We ran r2SCAN meta-GGA on Heusler VCo2Al and found that its lowest optical phonon at the zone centre (negative if imaginary) is 238.8 cm⁻¹.
When zincblende HgTe is calculated with DFT (PBEsol), the volume is 34.5 Å³ per atom. Experiment gives HgTe (F-43m) a volume of 33.70 Å³/atom (diffraction).
When the silver cadmium iron telluride AgCd2FeTe4 (#8) is calculated with DFT (PBE), the net magnetic moment is 0.51 μB per atom.
When the calcium silver nickel phosphide CaAgNiP2 (#119) is calculated with DFT (PBE), the density of states within about 0.2 eV of the Fermi level is 0.262 states/eV per atom.